Computed values

| formula | symmetry | experiment | method | remark | result |
|---|---|---|---|---|---|
| alpha-Sn | - | volume 34.19 Å³/atom (diffraction) | r2SCAN | - | volume 35.4 Å³ per atom |
| AlTaO4 | P-4m2, No. 115 | - | r2SCAN | doubtful: it includes the strain energy of another functional's geometry | formation energy -3.01 eV per atom |